Simulation summary

Q: What does r2SCAN+U give for Na₃NiFe₅F₁₈ (P321)?
A: The V/N is 12.5 Å^3/atom.

Q: What does r2SCAN meta-GGA give for La₂AlAs (Cmcm)?
A: The V/N is 30.6 Å^3/atom.

Q: What does r2SCAN meta-GGA give for double perovskite barium yttrium tantalate (Fm-3m)?
A: The V/N is 15.1 Å^3/atom.

Task: estimate the r2SCAN meta-GGA result for LuOsGe (P-62m).
Answer: V/N 17.9 Å^3/atom

Task: estimate the HSE06 hybrid DFT result for SrBeP₄O₁₂ (C2).
Answer: V/N 15.6 Å^3/atom

Q: What does r2SCAN meta-GGA give for Li₂CoInO₄ (C2/m)?
A: The V/N is 9.4 Å^3/atom.

Task: estimate the r2SCAN meta-GGA result for ScPd₂ (I4/mmm).
Answer: V/N 16.7 Å^3/atom

Task: estimate the r2SCAN+rVV10 result for Cs₃GaTe₃ (P-62m).
Answer: V/N 47.9 Å^3/atom

Task: estimate the HSE06 hybrid DFT result for RbMo₃O₈ (P-3m1).
Answer: V/N 18.7 Å^3/atom

Task: estimate the r2SCAN meta-GGA result for HfAuGa (F-43m).
Answer: V/N 20.1 Å^3/atom

Q: What does r2SCAN meta-GGA give for SrIrAs (P2₁3)?
A: The V/N is 23.3 Å^3/atom.

Q: What does r2SCAN meta-GGA give for AlTaP₂N₆ (C2/c)?
A: The V/N is 9.8 Å^3/atom.

Task: estimate the r2SCAN+rVV10 result for RbScTiO₄ (P2₁/m).
Answer: V/N 15.3 Å^3/atom

Q: What does DFT (PBE) give for LaCoGe₃ (I4mm)?
A: The V/N is 18.9 Å^3/atom.
As measured, it has a volume of 18.67 Å³/atom (diffraction).

Task: estimate the r2SCAN meta-GGA result for LuScNi₂P₂ (Pmn2₁).
Answer: V/N 14.4 Å^3/atom

Q: What does r2SCAN meta-GGA give for TiTaC₂ (P4/mmm)?
A: The V/N is 10.7 Å^3/atom.

Q: What does HSEsol give for SrLuCuS₃ (Cmcm)?
A: The V/N is 20.5 Å^3/atom.
As measured, it has a volume of 21.15 Å³/atom (298 K, diffraction).

Q: What does r2SCAN+U give for NaYVO₄ (P-42₁m)?
A: The V/N is 12.1 Å^3/atom.

Q: What does r2SCAN+rVV10 give for Cs₂Ti₂BeAs₄ (P4₂/mcm)?
A: The V/N is 27.6 Å^3/atom.

Q: What does r2SCAN meta-GGA give for double perovskite Ca₂InOsO₆?
A: The V/N is 12.2 Å^3/atom.

Q: What does r2SCAN+U give for V₃O₆(AsO₄) (Pc)?
A: The V/N is 12.9 Å^3/atom.

Q: What does r2SCAN+rVV10 give for CsTlO₂ (P6₃/mmc)?
A: The V/N is 17.9 Å^3/atom.

Q: What does DFT (PBE) give for Hf2Ir2Zn (P4/mbm)?
A: The V/N is 18.4 Å^3/atom.

Task: estimate the r2SCAN+U result for NaNi2AlO4 (Cmmm).
Answer: V/N 9.2 Å^3/atom

Q: What does r2SCAN meta-GGA give for Ni₃Sb₄O₆F₆ (I-43m)?
A: The V/N is 13.9 Å^3/atom.
Measurements on it find a volume of 13.87 Å³/atom (293 K, diffraction).

Task: estimate the DFT (PBEsol) result for Sr₃MoO₆ (P2₁/c).
Answer: V/N 14.4 Å^3/atom

Q: What does r2SCAN meta-GGA give for ZrOF (P4/mmm)?
A: The V/N is 13.4 Å^3/atom.

Q: What does r2SCAN meta-GGA give for LaEu₂Pd₄As₄ (Pmmm)?
A: The V/N is 21.0 Å^3/atom.

Q: What does r2SCAN meta-GGA give for rhombohedral iron(III) sulfate?
A: The V/N is 12.9 Å^3/atom.
In experiments on Fe2(SO4)3 (R-3), the volume is 12.77 Å³/atom (diffraction).

Q: What does r2SCAN meta-GGA give for Nb(BF4)F4 (P-421m)?
A: The V/N is 14.9 Å^3/atom.

Task: estimate the r2SCAN meta-GGA result for cubic perovskite lanthanum cobalt oxide.
Answer: V/N 10.9 Å^3/atom
Experimentally, LaCoO3 (Pm-3m) has a volume of 11.15 Å³/atom (diffraction).

Q: What does HSE06 hybrid DFT give for Al₂Te₃ (aluminium telluride) (Cc)?
A: The V/N is 32.6 Å^3/atom.